Computed values

vdW-DF3-opt2 gives Y2InTe4 in R-3m an E_f of -1.03 eV per atom. r2SCAN+rVV10 predicts that stannite Cu2SiTe4Zn in I-42m has a modulus of elasticity in shear of 28 GPa and an elastic modulus of 73 GPa. HSE06 hybrid DFT gives Cu2SiTe3 in Cc an E_f of -0.20 eV per atom. a calculation of the electrons' pair interaction (RPA screening on LDA's bands) predicts that BaCa2 in Fd-3m has a dimensionless screened Coulomb repulsion μ of 0.28. HSE06 hybrid DFT gives NNd in P63mc (remark: 4f levels left out) a calculated Eg (direct) of 2.57 eV. r2SCAN, static, by perturbation theory gives B4F25Mg2Sb3 in P3 a powder average of the second-order non-linear coefficient d at zero frequency of 1.24 pm/V and a maximum static SHG coefficient for parallel polarizations of 1.80 pm/V. r2SCAN meta-GGA predicts that HfMo in Pm-3m has a current spin polarisation (positive for majority spin) of 0.00 %, a smallest principal plasma frequency of 8.43 eV, a maximum directional plasma frequency ωp,max of 8.43 eV, an electron mean free path–resistivity product λρ_0 of 4.0 10⁻¹⁶ Ω m², a ρλ along the best axis of 4.0 10⁻¹⁶ Ω m² and a ρ0λ along the worst transport axis of 4.0 10⁻¹⁶ Ω m². r2SCAN meta-GGA predicts that ScPdHg2 in Fm-3m has a total magnetic moment per atom of 0.00 μB per atom. r2SCAN meta-GGA gives the (21-31) surface of NaPd3Ge2 in P6/mmm a WF of 4.36 eV. r2SCAN meta-GGA predicts that Be2CuGaTe4(103) in I-4 has a surface energy per unit area of 0.50 J/m^2. r2SCAN meta-GGA predicts that α-NaO3V has a calculated Eg (direct) of 3.65 eV. Measurements on it find a band gap of 3.1 eV (powder, 295 K, diffuse reflectance). DFT (PBEsol) predicts that Cs2Ag3 in P-3m1 has an E_f of 0.04 eV per atom. phonons alone in PBEsol, with the spins held in order, at 300 K gives Co6FeNi in Fm-3m a phonon-limited electrical resistivity at 300 K of 2.59 micro-ohm cm and an electron mean free path due to electron-phonon scattering at 300 K of 57.1 nm. r2SCAN meta-GGA predicts that Ruddlesden-Popper Ba2O4Ru (remark: the magnetic order is undecided) has a maximum local magnetic moment of 1.15 μ_B, a magnetisation μ0M of 0.22 T, an abs(P(EF)) of 92 % and an energy of the lowest non-ferromagnetic order relative to the ferromagnetic state of 3 meV per magnetic atom. r2SCAN+U gives NiO2 in Pa-3 a volumetric mass density of 5.54 g/cm³ and an energy above the lowest-energy combination of other phases of 26 meV/atom. G0W0 with spin-orbit coupling gives alpha-GeO3Sr a calculated band gap of 6.43 eV. In the lab, it shows a band gap of 5.2 eV (optical transmission).